Calculated properties

formula	space group	system	functional	remark	result	experiment
Ba2GeSe4	P21/m	-	r2SCAN-L	-	volume per atom 31.3 Å3/atom	volume = 30.72 Å³/atom (diffraction)
Be3MgS2Se2	R3m	-	r2SCAN	-	softest optical mode frequency at q = 0 (negative if unstable) 52.72 1/cm; mean clamped-ion dielectric constant 5.003; orientationally averaged refractive index in the long-wavelength limit 2.237; n$_{e}$ − n$_{o}$ 0.006	-
VPdSi	P63/mmc	-	r2SCAN	-	density of states within about 0.2 eV of the Fermi energy 0.571 states/eV per atom; spin polarization near the Fermi level 43.23 %; highest spin magnetic moment among all atomic sites 2.153 μ_B	-
Cd$_{2}$SePo	I$\bar{4}$2d	-	HSE06	-	formation energy per atom -0.58 eV/atom	-
Al$_{2}$In$_{3}$Sb$_{2}$As$_{3}$	R3m	+2% uniaxial strain along [1-100]	r2SCAN	-	strain energy E$_{s}$ 2.696 meV atom⁻¹; σ$_{uniaxial}$ (tensile > 0) 1.505 GPa	-
MgBaC$_{2}$N$_{4}$	P2/m	-	GW (G0W0 from r2SCAN)	-	calculated VBM–CBM gap 4.50 eV	-
SnHfZr	P4/nmm	-	HSE06	-	density of states within about 0.2 eV of the Fermi energy 0.607 states/eV per atom	-
barium carbonate	R3m	+0.5% biaxial strain in the (0001) plane	rev-vdW-DF2	-	volume per atom 14.6 Å3/atom	unstrained BaCO3 (Pnma): volume = 15.19 Å³/atom (diffraction)
Au$_{2}$V$_{3}$	I4/mmm	-	HSE06	-	volume per atom 14.7 Å3/atom	-
NbTa$_{3}$As$_{4}$S$_{4}$	Pm	-	MACE-MPA-0 (machine-learned potential)	-	formation energy per atom -0.53 eV/atom	-
Sn$_{5}$S$_{2}$Se$_{3}$	R$\bar{3}$m	-	r2SCAN	without LO-TO splitting	highest Γ-point phonon frequency 218 1/cm	-
Al$_{3}$Co$_{8}$C	P422	-	PBEsol	-	volume per atom 10.9 Å3/atom	-
WHf	P2$_{1}$/m	-	LAK	-	calculated VBM–CBM gap 0.00 eV	-
BePbZn2S4	I-42m	on the lattice of BeHgZn2S4	HSE06	-	mean nearest-neighbour distance 2.216 Å; ⟨d$_{NN}$⟩ (Pb site, 4-fold coordination) 2.713 Å	-
ZrTaC$_{2}$	P$\bar{6}$	-	HISS	-	density of states within about 0.4 eV of the Fermi energy 0.286 states/eV per atom	-
Ni$_{10}$PtFe	C2/m	-	optB86b-vdW	-	density of states within about 0.4 eV of the Fermi energy 1.314 states/eV per atom; spin polarization near the Fermi level -56.69 %; highest spin magnetic moment among all atomic sites 2.891 μ_B	-
PdYGe$_{2}$	R$\bar{3}$m	-	r2SCAN	-	ab-plane ρ × λ 20.23 10⁻¹⁶ Ω m²; ρλ product along [001] 19.02 10⁻¹⁶ Ω m²	-
TlAg$_{2}$BSe$_{4}$	I$\bar{4}$	-	HSEsol	-	calculated VBM–CBM gap 0.75 eV	-
TiSi$_{3}$C$_{4}$	Amm2	+1.5% uniaxial strain along [010]	GFN1-xTB (tight binding)	-	strain energy E$_{s}$ 1.964 meV atom⁻¹; σ$_{uniaxial}$ (tensile > 0) 3.701 GPa	-
Zn$_{4}$CsP$_{2}$As	P4/mmm	-	PBEsol	-	arithmetic mean of the Voigt and Reuss shear moduli 25.20 GPa; VRH-averaged elastic modulus E 63.14 GPa; elastic constant C$_{33}$ 59.76 GPa; elastic constant C$_{44}$ 22.55 GPa; Poisson's ratio (Voigt–Reuss–Hill average) 0.253; polycrystalline P-wave velocity 3.841 km/s	-
fluorite-type PtAl2	Fm-3m	-1.2% uniaxial strain along [001]	HSE06	-	volume per atom 17.1 Å3/atom	unstrained PtAl2 (Fm-3m): volume = 17.20 Å³/atom (diffraction)
RuCuAg$_{2}$	P4mm	-	HSE03	-	softest optical mode frequency at q = 0 (negative if unstable) 70.58 1/cm	-
Bi$_{2}$N	R$\bar{3}$m	-	HISS	-	density of states within about 0.2 eV of the Fermi energy 0.415 states/eV per atom	-
In$_{3}$Pd$_{2}$Rh	P4/mmm	-	r2SCAN	-	ρλ product along [001] 12.48 10⁻¹⁶ Ω m²	-